r2SCAN+rVV10 run on Bi2Au3K3 (P6_3mc, no. 186) finished: net magnetization = 0.00 μB per atom
the learned potential PET-OMATPES, at its own relaxed structure and not DFT's run on Ni3LaO6 (C2/m, no. 12) finished: equilibrium volume predicted by a machine-learned interatomic potential = 12.27 Å³/atom, E_f (MLIP energies, MLIP-relaxed geometries) = -1.698 eV atom⁻¹, machine-learned force field energy above the hull of competing phases at MLFF-optimised geometries = 73 meV per atom
r2SCAN run on Mo6YbS8 (P-1, no. 2) finished: maximum local magnetic moment = 0.44 Bohr magnetons, μ_0M_s = 0.00 T, magnitude of the spin polarization at the Fermi level = 0.0 %, ferromagnetic stabilization energy relative to the lowest competing magnetic order = -4 meV per magnetic atom [expt.: Mo6YbS8 (Chevrel phase, R-3): ordered moment 1.7 μB (for Yb, on Yb3+ ions only, about half of the Yb, Mössbauer spectroscopy)]
r2SCAN run on UO3 (Pmmm) finished: crystal density = 6.48 g/cc, energy above the lowest-energy combination of other phases = 23 meV per atom, cohesive energy per atom = 6.69 eV atom⁻¹ [expt.: UO3 (α, orthorhombic): density 8.4 g/cm³]
r2SCAN run on Hg3Na2O4 (C2/m, no. 12) finished: crystal density = 7.81 g/cc, energy above the lowest-energy combination of other phases = 44 meV per atom, cohesive energy per atom = 2.46 eV atom⁻¹
r2SCAN+U run on MoCrO3 (R3c, no. 161) finished: energy gain of noncollinear order over the lowest collinear state = 0.0 meV per magnetic atom, noncollinear stabilization energy with the crystal structure held fixed = 0.0 meV per magnetic atom, noncoplanar stabilization energy relative to the most stable coplanar or collinear spin configuration = 0.0 meV per magnetic atom, energy gain of the lowest magnetic state found (collinear or noncollinear) over the trial's own order = 0.0 meV per magnetic atom, net magnetic moment per magnetic atom with unconstrained spin directions = 0.00 Bohr magnetons, magnetisation with non-collinear order allowed = 0.00 T
PBEsol run on Rh3VRb2As4 (Cmme, no. 67) finished: formation enthalpy = -0.53 eV atom⁻¹
r2SCAN run on Ba3Ti2Tc2O11 (Cmm2) finished: formation enthalpy = -2.82 eV atom⁻¹
r2SCAN run on BeCo2USi (P4/nmm, no. 129), NSP calculation finished: formation enthalpy = -0.26 eV atom⁻¹
r2SCAN run on FeWB (P-62m, no. 189) finished: volume per atom = 10.4 Å³/atom
r2SCAN+rVV10 run on Ti2Na2TeO8 (P4_32_12, no. 96) finished: formation enthalpy = -2.40 eV atom⁻¹
r2SCAN+D4 run on CH4O2Se (P-1, no. 2) finished: computed direct gap Eg^dir = 4.48 eV
PBE run on Pt3PrSi (P4mm, no. 99) finished: crystal density = 13.34 g/cc, energy above the lowest-energy combination of other phases = -70 meV per atom, density of states at the Fermi level = 0.53 per eV per atom
r2SCAN run on ordered Ga0.25Al0.75N (I-42m, no. 121) finished: computed bandgap energy = 3.98 eV [expt.: Ga0.25Al0.75N (alloy, wurtzite, P63mc): band gap 5.25 eV (film, 300 K, deep-UV photoluminescence)]
PBE run on FeMnRbF6 (Imma, no. 74) finished: maximum local magnetic moment = 3.82 Bohr magnetons, μ_0M_s = 0.00 T, magnitude of the spin polarization at the Fermi level = 100 %, ferromagnetic stabilization energy relative to the lowest competing magnetic order = -114 meV per magnetic atom
optB86b-vdW run on Pb2BF6I (Cm, no. 8) finished: net magnetization = 0.00 μB per atom
r2SCAN+rVV10 run on Be3SiB2 (Ia-3, no. 206) finished: net magnetization = 0.00 μB per atom
r2SCAN run on CaBiAlO4 (I4mm) finished: volume per atom = 11.8 Å³/atom
r2SCAN+U run on Rb2AgCrCl6 (P-3m1) finished: formation enthalpy = -1.62 eV atom⁻¹
r2SCAN run on Al6Zn3Ag3Zr4 (R32, no. 155), NSP calculation finished: volume per atom = 17.3 Å³/atom
r2SCAN+rVV10 run on Mg(OH)2 (P31m) finished: crystal density = 2.55 g/cc, cohesive energy per atom = 4.28 eV atom⁻¹ [expt.: Mg(OH)2 (P-3m1): cohesive energy 2005.9 kJ/mol (298.15 K, atomisation enthalpy at 298 K); Mg(OH)2 (brucite, P-3m1): density 2.368 g/cm³ (X-ray density)]
HSEsol run on ordered Ba0.2Sr0.8O (R-3m, no. 166) finished: formation enthalpy = -2.80 eV atom⁻¹
r2SCAN run on Sm2Zn6Ge3 (P-62m) finished: crystal density = 7.55 g/cc, energy above the lowest-energy combination of other phases = -8 meV per atom, density of states at the Fermi level = 0.13 per eV per atom
vdW-DF-cx run on LiSnN (R3m) finished: computed bandgap energy = 1.24 eV